First-principles data

Ag2BaO2 [I41/amd] was studied in r²SCAN, where its a-axis length equals 5.856 angstrom and its unit-cell parameter c equals 10.81 angstrom. The In_Ge defect in GeMg2O6Sn [R3] (1 out of 4) was studied in PBEsol, where its a-axis length equals 5.177 angstrom, its unit-cell parameter c equals 13.97 angstrom, its mean dopant–neighbour distance over the 6 closest atoms equals 2.147 angstrom and its ΔV/V (per-atom volumes) equals 2.701 %. The N_O defect (site 5 of 7) in O7P2Sn [P-1] (1 out of 28) was studied in PBE, where its a-axis length equals 5.142 angstrom, its unit cell dimension b equals 6.927 angstrom, its unit-cell parameter c equals 8.582 angstrom, its mean dopant–nearest-neighbour distance equals 1.625 angstrom and its ΔV/V (per-atom volumes) equals 0.211 %. Within PBEsol, Al substituting for Si (site 3 of 3) in TaSiC2 [P3m1] (16.7% Al) is found to have an a-axis length of 3.223 angstrom, a unit-cell parameter c of 16.42 angstrom, a mean dopant–neighbour distance over the 4 closest atoms of 1.997 angstrom and a ΔV/V (per-atom volumes) of 1.494 %. Within r²SCAN, the Hf_Lu defect in LuO2Rb [R-3m] (14.3% Hf-doped) is found to have an a-axis length of 3.390 angstrom, a unit-cell parameter c of 19.51 angstrom, a mean dopant–neighbour distance over the 6 closest atoms of 2.134 angstrom and a ΔV/V (per-atom volumes) of -1.058 %. Within PBEsol, O8Si3Sn [Pmmm] is found to have an a-axis length of 2.816 angstrom, a unit cell dimension b of 6.159 angstrom, a unit-cell parameter c of 6.214 angstrom, a theoretical density of 5.099 g/cm3, a mean nearest-neighbor separation of 1.806 angstrom and an average distance d_avg from Si to the 6 nearest atoms of 1.829 angstrom. Within rev-vdW-DF2, the Bi_S defect in PtS2Se2Ti [P-3m1] (1 out of 8) is found to have an a-axis length of 3.614 angstrom, a unit-cell parameter c of 11.06 angstrom, a mean dopant–neighbour distance over the 3 closest atoms of 2.935 angstrom and a ΔV/V (per-atom volumes) of 2.724 %. Within PBEsol, Bi2LiNbO6 [Pm] is found to have an a-axis length of 5.387 angstrom, a unit cell dimension b of 3.739 angstrom, a unit-cell parameter c of 8.043 angstrom, a theoretical density of 6.348 g/cm3, a mean nearest-neighbor separation of 2.017 angstrom and a cell angle beta (conventional cell) of 97.63 degrees. Measurements on MoO2 (P42/mnm) find a = 4.847, c = 2.814 Å (diffraction). tetragonal MoO2 was studied in PBE, where its a-axis length equals 4.670 angstrom and its unit-cell parameter c equals 3.200 angstrom. The As_S defect in zinc blende CaS (1 out of 16) was studied in PBE, where its a-axis length equals 6.334 angstrom, its mean dopant–neighbour distance over the 4 closest atoms equals 2.904 angstrom and its ΔV/V (per-atom volumes) equals 1.264 %. Within LDA, a (001) film of LiZn (about 7 Å thick) is found to have an a-axis length of 4.204 angstrom, a mean nearest-neighbor separation of 2.551 angstrom and a separation of the outermost nuclei along the surface normal of 6.603 angstrom. AlGaP3Tl [Imm2] was studied in PBE, where its a-axis length equals 4.015 angstrom, its unit cell dimension b equals 4.024 angstrom, its unit-cell parameter c equals 17.18 angstrom, its theoretical density equals 4.713 g/cm3, its mean nearest-neighbor separation equals 2.433 angstrom and its separation of the closest pair of atoms equals 2.392 angstrom.